Computed values

When orthorhombic Y-Zr-Fe-Ir compound YZrFe₂Ir₂ (Imm2, #44) is calculated with DFT-r2SCAN, the volume is 16.6 Å³/atom. When cubic Co-V-Ga compound Co₂VGa (Fm-3m, #225) is calculated with DFT-r2SCAN, the volume is 11.7 Å³/atom. Experimentally, Co2VGa (Fm-3m) has a volume of 12.08 Å³/atom (diffraction). We ran DFT-r2SCAN on rhombohedral Ti-Nb-Sn compound TiNbSn₂ (R-3m, #166) and found that its volume is 20.2 Å³/atom. When monoclinic Cu₂TiO₄ (copper titanium oxide) (C2/c, #15) is calculated with DFT-r2SCAN, the volume is 11.1 Å³/atom. We ran r2SCAN+rVV10 on NaCl-type CoC and found that its volume is 7.9 Å³/atom. When PtAu2ZrO5 (P4mm) is calculated with DFT-r2SCAN, the volume is 15.8 Å³/atom. When monoclinic La₂NiO₅ (lanthanum nickel oxide) (P2₁/m, #11) is calculated with r2SCAN+U, the volume is 15.1 Å³/atom. We ran r2SCAN+U on tetragonal La₅Cu₅O₁₃ (lanthanum copper oxide) (P4/m, #83) and found that its volume is 12.2 Å³/atom. When orthorhombic YZn₄Ge₂ (yttrium zinc germanide) (Cmc2₁, #36) is calculated with DFT-r2SCAN, the volume is 18.5 Å³/atom. When orthorhombic In₂SiTe₅ (P222₁, #17) is calculated with r2SCAN+rVV10, the volume is 34.9 Å³/atom. When 1T-VS₂ (P-3m1, #164) is calculated with r2SCAN+D4, the volume is 17.7 Å³/atom. We ran DFT-r2SCAN on rhombohedral InRuO₃ (indium ruthenium oxide) (R32, #155) and found that its volume is 11.8 Å³/atom. When tetragonal LiBa₂BiO (lithium barium bismuth oxide) (P4/mmm, #123) is calculated with r2SCAN+rVV10, the volume is 27.7 Å³/atom. When tetragonal Nb-Au compound NbAu₄ (I4/mmm, #139) is calculated with DFT-r2SCAN, the volume is 17.5 Å³/atom. We ran r2SCAN+rVV10 on monoclinic RuPd₃P₅ (ruthenium palladium phosphide) (P2₁/c, #14) and found that its volume is 15.7 Å³/atom. When IrWSe5 (P21/m) is calculated with r2SCAN+rVV10, the volume is 21.2 Å³/atom.